Computed values

TaNi2Al5 in I4/mmm, at 6 GPa
functional: PET-OMAD-S (machine-learned potential)
volume: 13 Å³/atom

W3OsS4 in P-1, No. 2
functional: DFT (PBEsol)
lowest optical phonon at the zone centre (negative if imaginary): 84.60 cm⁻¹

UPdSb2 in P4/nmm, No. 129, ε_biax = +3% in the (001) plane, all other strains zero
functional: DFT-LDA
magnetic moment: 0.0 μB/atom

Sn3Se4 in C2/m, -2% biaxial strain in the (001) plane
functional: hybrid DFT (HSE06)
density of states within about 0.2 eV of the Fermi level: 0.305 states/eV per atom

Zr3VC3N in R3m, No. 160
functional: PET-MAD-S 1.6 (machine-learned potential)
shear modulus (Hill average): 165.2 GPa
Young's modulus (Hill average): 397.5 GPa
Poisson's ratio (Hill average): 0.203
longitudinal speed of sound in a polycrystal: 8.201 km/s
transverse speed of sound in a polycrystal: 5.004 km/s
elastic Debye temperature: 722.9 K

Mn2B (dimanganese boride) in I4/mcm, No. 140
functional: vdW-DF-cx
density of states within about 0.2 eV of the Fermi level: 0.819 states/eV per atom

alpha-quartz GeO2 in P3121
functional: hybrid DFT (HSE06)
volume: 14 Å³/atom
expt.: volume = 13.54 Å³/atom (298 K, diffraction)

Pb3In2Zn2P4 in P-3m1, No. 164
functional: DFT (r2SCAN)
density: 7.218 g/cm³
mean distance to the nearest neighbour: 2.686 Å
lattice constant a: 4.024 Å
lattice constant c: 18.14 Å
mean distance from the In site to its 3 nearest neighbours: 2.655 Å

LiHg2TlS4 in I-42m, No. 121
functional: PBEsol+D3(BJ)
electron effective mass: 0.11 m_e

C5H8Cl8Nb2O5 in P21/c
functional: r2SCAN+D3(BJ)
volume: 16 Å³/atom
expt.: volume = 15.98 Å³/atom (173 K, diffraction)

CBr3F (tribromofluoromethane) in Pnma, No. 62, pressurized to 1.5 GPa
functional: rVV10
remark: doubtful
electron effective mass: 1.01 m_e

KCdFBrCl in P1, No. 1
functional: DFT (PBEsol)
energy relative to the Pm order with 57% unlike pairs: -0.057 meV/atom

Al3B3N4Sb2 in P3m1, No. 156
functional: rev-vdW-DF2
remark: doubtful: the average over energy may be far from the value at the Fermi level itself, and can even change the other way
density of states within about 0.4 eV of the Fermi level: 0.135 states/eV per atom

Co3Au3Sn2 in Pm, No. 6, uniaxial strain ε = -1% along [010]
functional: DFT (PBEsol)
volume: 16 Å³/atom

In4GeSb2Se in I-42m
functional: hybrid DFT (HSE06)
remark: doubtful: the gap is so narrow that the bands may be inverted
hole mass (harmonic mean over directions): 0.045 m_e

MnFeRhGe in F-43m
functional: DFT (PBEsol)
lowest optical phonon at the zone centre (negative if imaginary): 207.3 cm⁻¹

Na2SeO4 (sodium selenate) in Cmcm, No. 63, uniaxial strain ε = +1.5% along [010]
functional: DFT-LDA
electron effective mass: 0.52 m_e

HfTa2TiO8 in P2/m, No. 10
functional: MACE-MPA-0 (machine-learned potential)
lowest optical phonon at the zone centre (negative if imaginary): 56.80 cm⁻¹

Ru2CoCu5 in P3m1, No. 156
functional: DFT (PBEsol)
volume: 12 Å³/atom

B7N5P2 in R3m, -0.75% biaxial strain in the (11-20) plane
functional: DFT (PBEsol)
density of states within about 0.4 eV of the Fermi level: 0.071 states/eV per atom
energy relative to the unstrained cell: 2.062 meV/atom
mean in-plane stress, positive in tension: -5.761 GPa

C16F8I2 in P21/c, No. 14, pressurized to 4 GPa
functional: rVV10
hole mass (harmonic mean over directions): 1.860 m_e

ZrB12 (zirconium dodecaboride) in Fm-3m, No. 225, (111)-plane biaxial strain: +1.2%
functional: r2SCAN+rVV10
density of states within about 0.4 eV of the Fermi level: 0.098 states/eV per atom

CoPt4Ge3 in I4/mmm, No. 139, at the lattice parameters of CoPt4Cu3
functional: DFT (r2SCAN)
magnetic moment: 0.0 μB/atom

U2PN2 in P-3m1, No. 164
functional: DFT (PBEsol)
volume: 16 Å³/atom

SnPb2Si13 in P-42m, No. 111, at the lattice parameters of SnGe2Si13
functional: DFT (r2SCAN)
shear modulus (Hill average): 52.16 GPa
Young's modulus (Hill average): 135.0 GPa
elastic constant C11: 161.2 GPa
elastic constant C12: 82.98 GPa
elastic constant C13: 83.60 GPa
elastic constant C33: 159.8 GPa

MgZnPb2P4O16 in C2/m, No. 12
functional: DFT (r2SCAN)
density: 5.123 g/cm³
mean distance to the nearest neighbour: 1.613 Å
lattice constant a: 15.47 Å
lattice constant b: 5.342 Å
lattice constant c: 7.997 Å
β of the conventional cell: 119.8 °

Ni2CuSn in Ama2, No. 40, pressurized to 4 GPa
functional: DFT (r2SCAN)
volume: 13 Å³/atom
expt.: Ni2CuSn (Fm-3m) at ambient pressure: volume = 13.05 Å³/atom (diffraction)

Pb2ScBiO6 in Fm-3m, No. 225, at the lattice parameters of Ba2ScBiO6
functional: AK13
electron effective mass: 0.50 m_e

HfVO4 in C2/m
functional: hybrid DFT (HSE06)
volume: 13 Å³/atom

In2Ga2B4AsP7 in P1, P1 order with 26% unlike pairs
functional: DFT (PBEsol)
volume: 17 Å³/atom

Ag3CuRu2 in Amm2, No. 38, (001)-plane biaxial strain: -0.75%
functional: DFT-LDA
density of states within about 0.2 eV of the Fermi level: 1.328 states/eV per atom
largest spin moment on one atom: 0.003 μB

CdHg3S4 in R3m, No. 160, uniaxial strain ε = +1.2% along [11-20]
functional: SevenNet-l3i5+D3(BJ) (machine-learned potential)
volume: 26 Å³/atom